TaMoCo2 in No. 65, under +2.4% shear between [001] and [100]
functional: GGA-PBEsol
remark: without LO-TO splitting
maximum zone-center phonon frequency (no LO-TO splitting): 265 cm⁻¹

wurtzite InP in No. 186, +0.8% uniaxial strain parallel to [1-100]
functional: GFN1-xTB (tight binding)
remark: without LO-TO splitting
maximum zone-center phonon frequency (no LO-TO splitting): 335 cm⁻¹
measured: unstrained InP (zinc blende (B3), F-43m): highest zone-centre phonon = 306.9 cm⁻¹ (confocal micro-Raman)

Ca2O in R-3m
functional: PBE+D3(BJ)
remark: without LO-TO splitting
maximum zone-center phonon frequency (no LO-TO splitting): 285 cm⁻¹

wurtzite AlAs in P63mc
functional: GGA-PBEsol
remark: without LO-TO splitting
maximum zone-center phonon frequency (no LO-TO splitting): 357 cm⁻¹
measured: AlAs (zinc blende, F-43m): highest zone-centre phonon = 363 cm⁻¹ (Raman)

cubic perovskite GeTiO3
functional: GGA-PBEsol
remark: without LO-TO splitting
maximum zone-center phonon frequency (no LO-TO splitting): 576 cm⁻¹

Sn2GeSe6 in P-31m, -1.2% biaxial strain in the (0001) plane
functional: r2SCAN+D3(BJ)
remark: without LO-TO splitting
maximum zone-center phonon frequency (no LO-TO splitting): 276 cm⁻¹

beta-GaN, biaxial ε_∥ = +1.5%, (001) plane
functional: r2SCAN+D4
remark: without LO-TO splitting
maximum zone-center phonon frequency (no LO-TO splitting): 546 cm⁻¹
measured: unstrained GaN (F-43m): highest zone-centre phonon = 552 cm⁻¹

Li2PdSb in No. 216
functional: GGA-PBEsol
remark: without LO-TO splitting
maximum zone-center phonon frequency (no LO-TO splitting): 368 cm⁻¹

rhombohedral Sb, +2% equibiaxial strain in (0001), other strain components zero
functional: CHGNet 0.3.0 (machine-learned potential)
remark: without LO-TO splitting
maximum zone-center phonon frequency (no LO-TO splitting): 90 cm⁻¹
measured: unstrained Sb (rhombohedral beta-phase (grey arsenic type), R-3m): highest zone-centre phonon = 149.2 cm⁻¹ (Raman spectroscopy)

RbKCl2 in No. 123, +1% uniaxial strain parallel to [100]
functional: GGA-PBE
remark: without LO-TO splitting
maximum zone-center phonon frequency (no LO-TO splitting): 134 cm⁻¹

Ag2Al3 in No. 164
functional: PET-OMat-S (machine-learned potential)
remark: without LO-TO splitting
maximum zone-center phonon frequency (no LO-TO splitting): 271 cm⁻¹

NaLi2Sb in No. 225
functional: GGA-PBEsol
remark: without LO-TO splitting
maximum zone-center phonon frequency (no LO-TO splitting): 303 cm⁻¹